EuCuBi (P63/mmc) | DFT-HSE06 | computed band gap Eg: 0.00 eV; vs experiment: band gap 0 eV (hexagonal ZrBeSi-type, metallic, no gap)
SiCoGe (Pnma) | LAK | computed band gap Eg: 0.00 eV
CdPt₅Pd₂ (I4/mmm), applied [001]–[100] shear of +5.4% | DFT-HSE06 | computed band gap Eg: 0.00 eV
LaBi2O4Cl (P4/mmm), +1% biaxial strain in the (001) plane | HISS | computed band gap Eg: 2.53 eV; vs experiment: unstrained LaBi2O4Cl (P21/c): band gap 2.79 eV (powder, optical absorption edge)
Co3Pd5 (P4/mmm) | DFT-HSE06 | computed band gap Eg: 0.00 eV
Y4Si5Ge3 (C2) | DFT-HSE06 | computed band gap Eg: 0.00 eV
BaOsGeO₆ (P312), applied [11̄00]–[112̄0] shear of +2.4% | DFT-HSE06 | computed band gap Eg: 1.49 eV
BeAs₂ (C2/c), ε_biax = -0.8% in the (001) plane | TPSSh | computed band gap Eg: 0.94 eV